DFT results

When Cs$_{2}$O$_{3}$Pb$_{2}$ (R$\bar{3}$m) is calculated with MACE-MPA-0 (machine-learned potential), the cell volume per atom is 29.6 Å^3/atom.

When Al$_{4}$CdP$_{4}$S (R3m) is calculated with HSE12, the calculated E$_{gap}$ is 2.73 eV.

We ran PBEsol on AuNiSbSn (P3m1) and found that its cell volume per atom is 19.5 Å^3/atom.

When zirconium germanate (Cmmm) ((010)-plane biaxial strain: +1.6%) is calculated with LDA, the cell volume per atom is 11.3 Å^3/atom. As measured, unstrained ZrGeO4 (I41/a) has a volume of 10.41 Å³/atom (diffraction).

We ran r2SCAN on As$_{2}$Ga$_{2}$InN (Imm2) and found that its highest phonon frequency at q = 0 for the cell used in the calculation is 595.4 cm^-1.

We ran r2SCAN on Mg$_{4}$Se$_{2}$SnTe$_{3}$ (R3m) and found that its E$_{form}$ is -0.97 eV atom⁻¹.

When In2CO (P-4m2) is calculated with r2SCAN (remark: without LO-TO splitting), the top zone-centre optical mode is 615 cm^-1.

When Y4Au3Zn (P4/mmm) is calculated with PBEsol (remark: without LO-TO splitting), the top zone-centre optical mode is 178 cm^-1.

We ran r2SCAN on ordered BaS$_{0.5}$Te$_{0.5}$ (R3m) and found that its crystal density is 3.547 g cm⁻³, its average nearest-neighbor distance is 3.131 Å, its unit-cell parameter a is 5.178 Å, its unit-cell edge length c is 26.27 Å and its mean Ba-site bond distance (CN = 4) is 3.217 Å.

When 1T-palladium diselenide (+1% axial strain in the [0001] direction) is calculated with PBEsol, the cell volume per atom is 19.3 Å^3/atom. Measurements on unstrained PdSe2 (Pbca) find a volume of 21.20 Å³/atom (diffraction).

We ran PBEsol on NiAs-type magnesium telluride (P6$_{3}$/mmc) and found that its cell volume per atom is 25.8 Å^3/atom. As measured, MgTe (P63mc) has a volume of 33.00 Å³/atom (diffraction).

When ZrTiSn2C4 (P3m1) is calculated with r²SCAN+rVV10, the hole effective mass m$_{h}$* harmonically averaged over directions is 0.487 m_0.